First-principles data

compound & symmetry & case & functional & remark & result & experimental value \\
\hline
CuAl2-type Ta₂Ni & I4/mcm, #140 & +3% biaxial strain in the (001) plane & PET-MAD-S 1.6 (machine-learned potential) & without LO-TO splitting & highest Γ-point phonon frequency 327 cm-1 & - \\
ScGaAlN3 & I4mm & - & PET-OMAD-S (machine-learned potential) & - & Voigt–Reuss–Hill shear modulus 149.4 GPa; Young's modulus (Voigt–Reuss–Hill average) 363.2 GPa; C11 426.2 GPa; C12 36.47 GPa; C13 158.3 GPa; C33 366.7 GPa & - \\
GaSnO2 & R-3m & - & GGA-PBEsol & - & enthalpy of formation -1.48 eV atom⁻¹ & - \\
K3CdH5 & I4/mcm & - & MACE-MPA-0 (machine-learned potential) & - & enthalpy of formation -0.23 eV atom⁻¹ & - \\
YBi₃O₄Se₂ & Amm2, #38 & +0.5% biaxial strain in the (001) plane & r²SCAN & - & maximum distance from Se to its first-shell neighbors 3.891 Å; ε_⊥ (normal to the (001) plane) -0.373 % & - \\
TiRhAu & C2/c, #15 & - & HSE & - & bulk modulus 198 GPa & - \\
BaAuH₃ & R3m, #160 & - & LDA & - & volume 14.7 Å³/atom & - \\
Sn₃Ge₂S₁₀ & P3̄m1, #164 & on the lattice of Sn3Ge2Se10 & rVV10 & - & DOS within ~0.4 eV of E_F 0.212 states/eV per atom & - \\
Ti₂Pt₂NiCuAl₂ & P4̄m2, #115 & -3% uniaxial strain along [001] & LDA & - & DOS within ~0.2 eV of E_F 0.645 states/eV per atom & - \\
InAl4AsSb4 & R3m & - & GGA-PBEsol & - & softest optical mode frequency at q = 0 (negative if unstable) 29.58 cm-1 & - \\
Mo₂SSe₃ & P3̄m1, #164 & - & r²SCAN & doubtful: it includes the strain energy of another functional's geometry & enthalpy of formation -0.54 eV atom⁻¹ & - \\
MoCoAl₅ & P4/mmm, #123 & - & HSE & - & volume 14.8 Å³/atom & - \\
WMoRh₂ & P4/mmm, #123 & - & LDA & - & DOS within ~0.2 eV of E_F 0.469 states/eV per atom; avg. Fermi velocity v_F 7.322 10⁵ m/s & - \\
Ga3Al3P4As2 & Pmm2 & - & GGA-PBEsol & doubtful & mean clamped-ion dielectric constant 9.991; isotropic average of the lattice thermal conductivity tensor at 300 K 25.51 W/m·K; mean κ_lat of the monoisotopic crystal at T = 300 K 25.88 W/m·K; mean long-wavelength refractive index 3.161 & - \\
rutile MoO₂ & - & - & HSE & - & volume 11.3 Å³/atom & volume = 11.02 Å³/atom (diffraction) \\
RbTaSCl₄ & C2, #5 & +1% biaxial strain in the (010) plane & r²SCAN & - & strain energy per atom 0.361 meV atom⁻¹; mean in-plane normal stress in the tension-positive convention 0.196 GPa & - \\